Q: What does PBE+D3(BJ) give for Hf3S4Se2 (P-3m1) (P-3m1 order with 17% unlike pairs)?
A: The ρ_calc is 6.762 g/cm3, the average nearest-neighbor distance is 2.584 Å, the unit-cell parameter a is 3.642 Å and the unit-cell edge length c is 17.56 Å.

Q: What does DFT-PBEsol give for CaSrZr2O6 (P4/mmm, #123)?
A: The ρ_calc is 4.832 g/cm3, the average nearest-neighbor distance is 2.224 Å, the unit-cell parameter a is 4.117 Å, the unit-cell edge length c is 8.233 Å and the average nearest-neighbor distance at the 6-coordinate Zr site is 2.059 Å.

Q: What does DFT-PBE give for Ga3As2Sb (Imm2, #44)?
A: The ρ_calc is 5.170 g/cm3, the average nearest-neighbor distance is 2.520 Å, the unit-cell parameter a is 4.181 Å, the b-axis length is 12.53 Å, the unit-cell edge length c is 5.898 Å and the average nearest-neighbor distance at the 4-coordinate Ga site is 2.559 Å.

Q: What does DFT-r2SCAN give for TaTiN2 (Imm2, #44)?
A: The ρ_calc is 10.35 g/cm3, the average nearest-neighbor distance is 2.184 Å, the unit-cell parameter a is 2.921 Å, the b-axis length is 5.582 Å, the unit-cell edge length c is 5.054 Å and the average nearest-neighbor distance at the 6-coordinate Ti site is 2.191 Å.

Q: What does DFT-PBE give for sc As?
A: The ρ_calc is 6.094 g/cm3, the average nearest-neighbor distance is 2.733 Å, the unit-cell parameter a is 2.733 Å and the average nearest-neighbor distance at the 6-coordinate As site is 2.733 Å.
In the lab, As (grey, trigonal, R-3m) shows a density of 5.73 g/cm³ (298 K).

Task: estimate the DFT-PBE result for ZrMoN2 (P-6m2).
Answer: ρ_calc 7.979 g/cm3, average nearest-neighbor distance 2.211 Å, unit-cell parameter a 2.966 Å, unit-cell edge length c 5.878 Å and average nearest-neighbor distance at the 6-coordinate Mo site 2.162 Å

Q: What does DFT-PBEsol give for NbSiP (P4/nmm)?
A: The ρ_calc is 5.672 g/cm3, the average nearest-neighbor distance is 2.534 Å, the unit-cell parameter a is 3.397 Å, the unit-cell edge length c is 7.712 Å and the average nearest-neighbor distance at the 9-coordinate P site is 2.743 Å.

Task: estimate the DFT-PBEsol result for LaYV2O6 (P-3m1, #164).
Answer: ρ_calc 5.454 g/cm3, average nearest-neighbor distance 2.031 Å, unit-cell parameter a 3.515 Å, unit-cell edge length c 12.11 Å and average nearest-neighbor distance at the 2-coordinate V site 1.943 Å

Task: estimate the DFT-r2SCAN result for cubic perovskite CaSnO3 (Pm-3m, #221).
Answer: ρ_calc 5.272 g/cm3, average nearest-neighbor distance 2.178 Å, unit-cell parameter a 4.023 Å and average nearest-neighbor distance at the 6-coordinate Sn site 2.012 Å
Experiment gives it a = 3.8 Å (diffraction). Experiment gives CaSnO3 (perovskite type, Pnma) a density of 5.572 g/cm³ (X-ray cell volume).

Task: estimate the DFT-PBE result for BaCaSn2O6 (Imm2, #44).
Answer: ρ_calc 6.085 g/cm3, average nearest-neighbor distance 2.179 Å, unit-cell parameter a 5.858 Å, b-axis length 8.177 Å, unit-cell edge length c 5.820 Å and average nearest-neighbor distance at the 6-coordinate Sn site 2.102 Å

Q: What does rev-vdW-DF2 give for WSn2S6 (P-3m1, #164)?
A: The ρ_calc is 5.340 g/cm3, the average nearest-neighbor distance is 2.530 Å, the unit-cell parameter a is 3.545 Å, the unit-cell edge length c is 17.53 Å and the average nearest-neighbor distance at the 6-coordinate W site is 2.478 Å.

Q: What does DFT-PBEsol give for BaSrTi2O6 (Fm-3m, #225) (-1.2% biaxial strain in the (001) plane)?
A: The ρ_calc is 5.756 g/cm3, the average nearest-neighbor distance is 2.114 Å, the shortest bond length from Ba to its first coordination sphere is 2.751 Å, the maximum distance from Ba to its first-shell neighbors is 2.779 Å and the (001) out-of-plane strain is 0.816 %.

Q: What does DFT-PBEsol give for Hg6PAs3 (R-3m, #166)?
A: The ρ_calc is 9.393 g/cm3, the average nearest-neighbor distance is 2.690 Å, the unit-cell parameter a is 8.732 Å, the unit-cell edge length c is 11.72 Å and the average nearest-neighbor distance at the 4-coordinate Hg site is 2.768 Å.

Q: What does DFT-PBE give for Ba3ZrHf2O9 (P4/mmm)?
A: The ρ_calc is 7.477 g/cm3, the average nearest-neighbor distance is 2.272 Å, the unit-cell parameter a is 4.204 Å, the unit-cell edge length c is 12.62 Å and the average nearest-neighbor distance at the 5-coordinate Hf site is 2.099 Å.

Q: What does rVV10 give for B2NAs (P-3m1)?
A: The ρ_calc is 3.848 g/cm3, the average nearest-neighbor distance is 1.711 Å, the unit-cell parameter a is 2.723 Å, the unit-cell edge length c is 14.86 Å and the average nearest-neighbor distance at the 3-coordinate As site is 2.074 Å.

Task: estimate the DFT-PBEsol result for AuMgPt4 (P-6, #174).
Answer: ρ_calc 17.96 g/cm3, average nearest-neighbor distance 2.751 Å, unit-cell parameter a 4.803 Å, unit-cell edge length c 4.636 Å and average nearest-neighbor distance at the 12-coordinate Au site 2.796 Å

Task: estimate the DFT-PBEsol result for AuTlGe (P63mc, #186).
Answer: ρ_calc 11.98 g/cm3, average nearest-neighbor distance 2.711 Å, unit-cell parameter a 3.561 Å, unit-cell edge length c 11.97 Å and average nearest-neighbor distance at the 9-coordinate Au site 3.038 Å

Q: What does DFT-PBEsol give for InAlO3 (R32)?
A: The ρ_calc is 5.951 g/cm3, the average nearest-neighbor distance is 1.973 Å, the unit-cell parameter a is 5.192 Å, the unit-cell edge length c is 13.61 Å and the average nearest-neighbor distance at the 6-coordinate Al site is 1.954 Å.

Task: estimate the DFT-PBE result for WGeO4 (Pmn21).
Answer: ρ_calc 8.353 g/cm3, average nearest-neighbor distance 1.912 Å, unit-cell parameter a 2.814 Å, b-axis length 9.511 Å, unit-cell edge length c 4.760 Å and average nearest-neighbor distance at the 6-coordinate W site 2.038 Å

Task: estimate the DFT-PBE result for B2 PdAl (Pm-3m) (-1% biaxial strain in the (110) plane).
Answer: ρ_calc 7.692 g/cm3, average nearest-neighbor distance 2.638 Å, shortest bond length from Al to its first coordination sphere 2.638 Å, maximum distance from Al to its first-shell neighbors 2.672 Å and (110) out-of-plane strain 0.909 %
In the lab, unstrained PdAl (cubic, Pm-3m) shows a density of 7.812 g/cm³ (phase stable above 1128 K, X-ray).

Q: What does DFT-r2SCAN give for Al2YSc3O9 (P3m1, #156)?
A: The ρ_calc is 4.347 g/cm3, the average nearest-neighbor distance is 2.064 Å, the unit-cell parameter a is 3.300 Å and the average nearest-neighbor distance at the 7-coordinate Al site is 2.135 Å.

Q: What does DFT-PBE give for RhPtAl2 (P4/mmm)?
A: The ρ_calc is 10.33 g/cm3, the average nearest-neighbor distance is 2.632 Å, the unit-cell parameter a is 3.122 Å, the unit-cell edge length c is 5.803 Å and the average nearest-neighbor distance at the 8-coordinate Pt site is 2.662 Å.

Task: estimate the DFT-PBEsol result for willemite-II Si3N4 (I-43d, #220).
Answer: ρ_calc 3.435 g/cm3, average nearest-neighbor distance 1.752 Å, unit-cell parameter a 6.474 Å and shortest interatomic distance involving Si 1.752 Å
As measured, Si3N4 (P63/m) has a density of 3.2 g/cm³ (ceramic, hot-pressed, >95% Si3N4).

Task: estimate the DFT-r2SCAN result for Ba4As3 (I-43d).
Answer: ρ_calc 5.174 g/cm3, average nearest-neighbor distance 3.316 Å, unit-cell parameter a 9.979 Å and average nearest-neighbor distance at the 8-coordinate As site 3.459 Å